Ta₃Nb₃Sn₂ (space group Pmm2, #25), -2% uniaxial strain along [100]
functional: PBEsol
V/N: 18 Å³/atom

Hf₃SSe₅ (space group R3, #146), -1% biaxial strain in the (0001) plane
functional: LDA
hole eff. mass (directional harmonic avg.): 0.242 m_0

BaAl₂HfO₆ (space group Imm2, #44)
functional: MACE-MPA-0 (machine-learned potential)
lowest zone-center optical phonon frequency (negative if imaginary): -178.9 cm⁻¹

GeSi9 (space group Cm)
functional: PET-OMat-S (machine-learned potential)
B0: 84 GPa

B2 RuAl (space group Pm-3m)
functional: PBEsol
V/N: 13 Å³/atom
expt.: volume = 13.39 Å³/atom (diffraction)

pyrite-type iron diselenide
functional: revTPSS
calculated electronic band gap: 0.0 eV
expt.: FeSe2 (Pnnm): band gap = 0.9 eV

LuVS₄ (space group I4₁/amd, #141)
functional: PET-OMat-S+D3(BJ) (machine-learned potential)
remark: without LO-TO splitting
highest-frequency Γ mode without LO–TO splitting: 514 cm⁻¹

Ba2FeSnO6 (space group Pmmm)
functional: PBE
net magnetization: 0.4 Bohr magnetons per atom